Calculated properties

According to PBE, O at the F position in rhombohedral rhodium trifluoride (RhF₃) (space group R-3c) (16.7% O substitution) has a total magnetization of the cell of 1 μB and a largest local magnetic moment (spin contribution) of 0.357 μB.
At the PBE level, the monoclinic Ni₂GeSi(001) surface (space group P2₁) (4.6 Å thick) shows a DOS within ~0.2 eV of EF of 0.416 states/eV per atom.
According to r²SCAN+rVV10, the (0001) surface of α-quartz GeO2 (space group P3121) (9.6 Å film) has an IP of 8.71 eV.
According to PBE, the (11-20) surface of MnSb (space group P63/mmc) (6.0 Å film) has a DOS within ~0.4 eV of EF of 0.576 states/eV per atom, a spin polarization near EF of 4.42 % and a largest local magnetic moment (spin contribution) of 3.994 μB.
At the PET-OMat-S (machine-learned potential) level, the (10-10) surface of CsTaTe3 (space group P63/mmc) (13.8 Å film) shows a specific surface energy of 0.04 J m-2.
According to rev-vdW-DF2, a sheet of rhombohedral TiSnTaS₆ (space group R3) (2-layer) (remark: doubtful) has a work function of 5.89 eV.
At the LDA level, B at the Si position (site 2 of 3) in wollastonite (calcium metasilicate) (space group P-1) (1 of 6 replaced) shows a total magnetization of the cell of 1 μB and a largest local magnetic moment (spin contribution) of 0.466 μB.
According to PBE, the rock-salt titanium nitride(110) surface (space group Fm-3m) (5.9 Å thick) has a DOS within ~0.2 eV of EF of 0.489 states/eV per atom.
At the LAK level, a sheet of monoclinic ZrSn₃S₈ (space group P2/m) (2-layer) shows an IP of 7.09 eV.
According to MACE-MPA-0 (machine-learned potential), the orthorhombic RuNbO₄(100) surface (space group Cmmm) (13.0 Å thick) has a specific surface energy of 0.89 J m-2.
At the PBEsol level, a neutral Co monovacancy in B2 CoFe (simulation box of 32 atoms) shows a mean outward NN displacement Δr around the defect of -0.089 Å and a largest displacement magnitude among host-lattice atoms of 0.089 Å.
At the PBE+D3(BJ) level, hcp cadmium (space group P6₃/mmc) shows a DOS within ~0.4 eV of EF of 0.261 states/eV per atom.
At the PBEsol level, a (100) film of LaFeSi (approximately 8 Å thick, indexed in the ordered unit cell, with Li on the outermost La sites) shows a net spin moment of 0.51 μB/atom.
At the MACE-MPA-0+D3(BJ) (machine-learned potential) level, In2TeSe (space group P63mc) shows a lowest ω_opt(Γ) (< 0 if imaginary) of 13.63 cm-1.
According to revTPSS, Mg3Zn3Te2Se4 (space group Cm) (remark: doubtful: it includes the strain energy of another functional's geometry) has a heat of formation of -0.83 eV/atom.
According to PBEsol, a neutral Mn vacancy in TiMnO3 (space group R3c) (40-atom cell) has a total magnetization of the cell of 3.001 μB and a largest local magnetic moment (spin contribution) of 4.164 μB.
According to PW91, the wurtzite indium antimonide(10-10) surface (12.0 Å thick) has an IP of 4.42 eV. In experiments on InSb (F-43m), the ionisation energy is 4.77 eV (photothreshold).
At the PET-OMat-S+D3(BJ) (machine-learned potential) level, a sheet of monoclinic WMoSe₄ (space group C2/m) (3-layer) shows a cleaving energy of 0.58 J m-2.
According to PBE+D3(BJ), a sheet of monoclinic HfZrSe₄ (space group C2/m) (2-layer) has an average nearest-neighbor distance ⟨dNN⟩ of 2.672 Å, a z_max − z_min of the atomic positions of 9.268 Å and an average layer-to-layer distance of 6.081 Å.
According to PBE, the (111) surface of Co (space group Fm-3m) (12.2 Å film) has an average nearest-neighbor distance ⟨dNN⟩ of 2.450 Å, an extent of the slab's atomic coordinates along the surface normal of 10.10 Å and a minimum nearest-neighbour distance of 2.439 Å.
At the LDA level, the (010) surface of LaYSc2O6 (space group Cm) (5.1 Å film) shows an IP of 4.51 eV.
At the MS2 level, a (111) film of calcium fluoride (CaF₂) (thickness ≈ 9 Å) shows an IP of 8.28 eV.
At the r2SCAN level, Zr at the Th position in tetragonal ThBiSe (space group P4/nmm) (1 of 8 replaced) (remark: doubtful) shows a DOS within ~0.4 eV of EF of 0.549 states/eV per atom.
At the r2SCAN level, P at the As position (8-fold site) in tetragonal Hf₂SiAs₃ (space group P-4m2) (1 of 12 replaced) shows a DOS within ~0.4 eV of EF of 0.277 states/eV per atom.
At the PBE level, the (11-20) face of trigonal diniobium carbide (Nb₂C) (space group P-3m1) (4.7 Å thick) shows a work function of 3.42 eV.
According to LDA (VWN), a sheet of 2H-tungsten ditelluride (1 monolayer) has a theoretical Eg (direct) of 1.103 eV.
At the SevenNet-0 (machine-learned potential) level, N-phase sodium niobate shows an average volume per atom of 12.6 Å³ per atom. As measured, it has a volume of 11.93 Å³/atom (84 K, diffraction).
According to revPBE+D3(BJ), the (001) surface of rock-salt GaN (space group Fm-3m) (8.5 Å film) has an IP of 4.57 eV. As measured, GaN (P63mc) has an ionisation energy of 7.5 eV (p-type; sum of electron affinity and band gap).
According to LDA, tetragonal Li₂Fe₂PAs (space group P4mm) has a DOS within ~0.4 eV of EF of 0.535 states/eV per atom.
According to PBEsol, rutile iridium oxide has a DOS within ~0.2 eV of EF of 0.484 states/eV per atom.
According to LDA, monoclinic InGa₄As₃Sb₂ (space group Cm) (remark: doubtful: it includes the strain energy of another functional's geometry) has a heat of formation of -0.21 eV/atom.
According to r2SCAN, a neutral Ti monovacancy (site 1 of 2) in monoclinic BST50 (BaSrTi₂O₆) (space group Cm) (simulation box of 30 atoms) has a total magnetization of the cell of 4 μB and a largest local magnetic moment (spin contribution) of 0.641 μB.